DFT results

- Ga2AlBAs4 (P3m1): LDA computed band-gap energy 0.00 eV
- ScVO4 (P2/c), under uniaxial strain of -0.8% in the [010] direction: r2SCAN computed band-gap energy 2.21 eV; vs observed: unstrained ScVO4 (I41/amd): optical gap = 3.49 eV (77 K, lowest band of the luminescence excitation spectrum)
- AsSeCl (P3m1), under 4 GPa: DSH computed band-gap energy 1.54 eV
- Ni9Fe2Sn (Immm): PBEsol+DMFT computed band-gap energy 0.00 eV